Simulation summary

crystal & symmetry & case & expt. & method & cell volume per atom [Å3/atom] \\
\hline
PbLi8O6 & R-3 & - & volume 9.24 Å³/atom (diffraction) & WC & 9 \\
Zr5SrBa4O15 & Cmmm & - & - & MACE-MPA-0 (machine-learned potential) & 15 \\
NbTaRb2O6 & P4/mmm & - & - & DFT (LDA) & 13 \\
Zn2MgS2Se & P3m1 & - & - & PET-OMAD-S (machine-learned potential) & 21 \\
Hf2LaKO6 & Fm-3m & P = 8 GPa & - & DFT-PBEsol & 13 \\
In2Ga3Al3N8 & Pm & - & - & MACE-MPA-0 (machine-learned potential) & 12 \\
TaTiC2 & P2/m & under uniaxial strain of +0.75% in the [001] direction & - & DFT (r2SCAN) & 11 \\
SnIn5 & C2/m & - & - & DFT-PBEsol & 26 \\
AgCoTb4 & F-43m & - & - & DFT-PBE & 25 \\
RuHfSi2 & Pmma & - & - & DFT-PBE & 16 \\
Li2Cd2NP & R3m & - & - & PET-OMat-S (machine-learned potential) & 16 \\
Ge & - & - & volume 22.64 Å³/atom (298 K, diffraction) & DFT (r2SCAN) & 23 \\